When TaW2Mo2Si10 (I4/mmm) is calculated with vdW-DF3-opt1, the density of electronic states g(E) within roughly 0.4 eV on either side of the Fermi level is 0.175 states/eV per atom. We ran r2SCAN meta-GGA on CaPd₄Al₆ (P6̄m2, hexagonal) and found that its unit cell dimension a is 7.222 Å and its c is 4.084 Å. When Nb4MoSi3 (C2/c) is calculated with r2SCAN+rVV10, the density of electronic states g(E) within roughly 0.4 eV on either side of the Fermi level is 0.550 states/eV per atom. We ran HSE06 hybrid DFT on W₃Mo₃Pt₂ (P4mm, tetragonal) and found that its density of electronic states g(E) within roughly 0.4 eV on either side of the Fermi level is 0.623 states/eV per atom. When Hf substituting for Ca in Ca2Ni3GaSi4 (P-4m2) (1 in 8) is calculated with HSE06 hybrid DFT, the density of electronic states g(E) within roughly 0.4 eV on either side of the Fermi level is 0.274 states/eV per atom. We ran DFT (PBEsol) on the point defect In_Sn (site 1 of 6) in Sn₃Ge₂ (C2, monoclinic) (1 in 18) and found that its substitutional energy is 0.26 eV. When the neutral point defect Au_Ag in SrAu₂AgZn₂ (P3̄m1, trigonal) (36-atom cell, from the pure elements) is calculated with r2SCAN meta-GGA, the formation enthalpy is -0.22 eV. When SnAu (P63/mmc) is measured, the formation enthalpy is -30.5 kJ/mol (at 273 K, by metal solution calorimetry). We ran DFT-LDA on SnAu (Pm3̄m, cubic) (remark: doubtful: it includes the strain energy of another functional's geometry) and found that its formation energy per atom is -0.03 eV per atom. When K₂FeGeTe₄ (I4̄2m, tetragonal) is calculated with HSE06 hybrid DFT, the calculated largest spacing between adjacent energy levels near the Fermi level is 0.379 eV, the calculated energy of the lowest unoccupied state relative to the highest occupied state is 0.379 eV and the largest on-site spin moment is 3.574 μ_B. As measured, undoped Bi2Ti4O11 (monoclinic, C2/c) has an optical gap of 3.24 eV (powder, UV-Vis diffuse reflectance). When Zr substituting for Ti (site 2 of 2) in Bi2Ti4O11 (C2/m) (1 in 8) is calculated with HSE06 hybrid DFT, the calculated largest spacing between adjacent energy levels near the Fermi level is 3.626 eV and the calculated energy of the lowest unoccupied state relative to the highest occupied state is 3.626 eV. We ran r2SCAN meta-GGA on the point defect Cd_In (site 3 of 4) in In₄AlP₄As (Imm2, orthorhombic) (1 in 12) and found that its unit cell dimension a is 4.103 Å, its b lattice parameter is 4.146 Å, its c is 29.50 Å, its mean distance between the dopant and its 4 nearest neighbours is 2.557 Å and its volumetric strain based on volume per atom is -0.120 %. When the point defect Si_As in Pd₅CuAs (P4/mmm, tetragonal) (1 in 4) is calculated with BEEF-vdW, the density of electronic states g(E) within roughly 0.4 eV on either side of the Fermi level is 0.589 states/eV per atom. We ran r2SCAN+rVV10 on the point defect S_Se (site 3 of 3) in Sc₆BSe₅ (C2/m, monoclinic) (1 in 15) and found that its substitutional energy is -0.55 eV. When BaPd₂Cu₃ (P6/mmm, hexagonal) is calculated with r2SCAN meta-GGA, the unit cell dimension a is 5.411 Å and the c is 4.177 Å. When BaSrSn₂O₄ (Pmm2, orthorhombic) is calculated with DFT-LDA (remark: doubtful), the electron band mass is 0.91 m₀. We ran mBEEF on the (110) FrK₂As surface (Fm3̄m, cubic) (8.8 Å film) (remark: doubtful: it includes the strain energy of another functional's geometry) and found that its surface energy γ is 0.28 J m⁻².